Calculated properties

Task: estimate the r²SCAN+D3(BJ) result for Sc2In4Te5S3 in Pm.
Answer: theoretical band gap 0.0 eV

Task: estimate the DFT (r2SCAN) result for Se_V in high-pressure delta-vanadium(V) oxide (1 out of 8).
Answer: net spin magnetization integrated over the cell 1 μ_B and largest on-site spin moment 0.130 μ_B

Q: What does DFT-PBEsol give for Ga12Al6O2N13As3 in P31m, no. 157 (intermediate pair configuration)?
A: The DOS near E_F (about ±0.4 eV) is 0.116 states/eV per atom.

Q: What does hybrid DFT (HSE06) give for CaWO4 in I41/a?
A: The V/N is 13 Å^3/atom.
In the lab, it shows a volume of 13.04 Å³/atom (298 K, diffraction).

Task: estimate the DFT (r2SCAN) result for SrNbO3 in R-3c, no. 167.
Answer: DOS near E_F (about ±0.2 eV) 0.271 states/eV per atom

Task: estimate the DFT (r2SCAN) result for Ba2Ag3ZnAl4 in P-4m2, no. 115.
Answer: a-axis length 4.580 Å and length of lattice vector c 11.20 Å

Q: What does hybrid DFT (HSE06) give for Ga_Hg (site 2 of 2) in MgCdHgS3 in P3m1, no. 156 (1 out of 6) (remark: doubtful: the k-mesh, or the interpolation on it, may be too coarse)?
A: The theoretical max. energy gap near E_F is 0.754 eV, the net spin magnetization integrated over the cell is 0.000 μ_B and the largest on-site spin moment is 0.000 μ_B.

Q: What does vdW-DF3-opt2 give for Zr2Ti3Ni2 in C2/m?
A: The DOS near E_F (about ±0.2 eV) is 1.240 states/eV per atom.

Task: estimate the PET-OMAD-S (machine-learned potential) result for Au_Ag in Ag2SiTe3 in Cm, no. 8 (1 out of 12).
Answer: substitution energy 0.2 eV

Task: estimate the DFT (r2SCAN) result for S_P in K3InP2 in C2/c, no. 15 (1 out of 8).
Answer: theoretical max. energy gap near E_F 1.079 eV and theoretical energy separation between the highest filled and lowest empty states 0.000 eV

Task: estimate the hybrid DFT (HSE06) result for N_O (next to 3 Lu) in Y2LuScO6 in P-6m2, no. 187 (1 out of 18).
Answer: theoretical energy separation between the highest filled and lowest empty states 2.634 eV, net spin magnetization integrated over the cell 1 μ_B and largest on-site spin moment 0.678 μ_B

Q: What does rVV10 give for a 2D slab of Pt2Se3Te in C2/m, no. 12 (3-layer stack)?
A: The E_vac − E_F is 4.8 eV.

Q: What does optPBE-vdW give for neutral Va_In in BaAg3In4 in P4/mmm, no. 123 (relative to the pure elements, supercell of 32 atoms) (remark: doubtful: it includes the strain energy of another functional's geometry)?
A: The E_f is 0.8 eV.

Q: What does DFT-PBEsol give for the (110) facet of Ag3Al5 in P4/mmm, no. 123 (10.1-Å-thick slab)?
A: The E_vac − E_F is 4.4 eV.

Q: What does r²SCAN+D3(BJ) give for BaCa3La2N4 in Pm, no. 6?
A: The average distance between Ca and its 3 nearest neighbours is 2.461 Å and the average distance between Ba and its 3 nearest neighbours is 2.676 Å.

Q: What does DFT-PBEsol give for As_Ge (next to 3 Ge and 1 Sn) in Sn7Ge4Si3 in Cm, no. 8 (1 out of 12)?
A: The substitution energy is 0.3 eV.

Task: estimate the DFT-PBEsol result for the (010) facet of La2OS2 in Cmc21, no. 36 (15.3-Å-thick slab).
Answer: electron affinity (EA) 2.9 eV

Q: What does r²SCAN+D3(BJ) give for Sb2Se2S in C2/m, no. 12?
A: The VRH shear modulus G is 22.95 GPa, the Hill Young's modulus E_H is 56.92 GPa and the Poisson's ratio from the Hill-averaged bulk and shear moduli is 0.240.

Q: What does DFT (LDA) give for BeAg2SiTe4 in I-4, no. 82?
A: The 50th-percentile optical transition energy is 3.531 eV.

Task: estimate the DFT-PBEsol result for a (110) film of Pt3Pd2 (about 8 Å thick ({100} on the underlying cubic axes)).
Answer: a-axis length 3.900 Å, b-axis lattice constant 19.46 Å, mean nearest-neighbour (NN) spacing 2.703 Å and separation of the outermost nuclei along the surface normal 5.881 Å

Task: estimate the hybrid DFT (HSE06) result for the (010) facet of MnRhP in Pnma, no. 62 (7.2-Å-thick slab) (remark: doubtful: it includes the strain energy of another functional's geometry).
Answer: specific surface energy 1.6 J/m²

Task: estimate the hybrid DFT (HSE06) result for the (100) facet of trirutile Cr2WO6 (6.8-Å-thick slab) (remark: not the ground state).
Answer: largest on-site spin moment 2.580 μ_B

Q: What does MACE-MPA-0 (machine-learned potential) give for Ba5CaO6 in C2/m?
A: The VRH shear modulus G is 37.35 GPa, the Hill Young's modulus E_H is 94.43 GPa, the maximum zone-centre vibrational frequency of the computational cell is 369.5 cm⁻¹, the Poisson's ratio from the Hill-averaged bulk and shear moduli is 0.264, the v_L (polycrystal) is 4.582 km s⁻¹ and the speed of sound (shear waves, polycrystal) is 2.594 km s⁻¹.

Task: estimate the DFT-PBEsol result for a thin (001)-oriented layer of PbF3 (≈9 Å thick, F → Br substitution at the outermost F sites).
Answer: electron affinity (EA) 5.5 eV